* PtSiZr [Pnma], ε_[001] = +2%, uniaxial: GGA-PBEsol volume 16 Å³/atom [experiment: unstrained PtSiZr (Pnma): volume = 16.17 Å³/atom (295 K, diffraction)]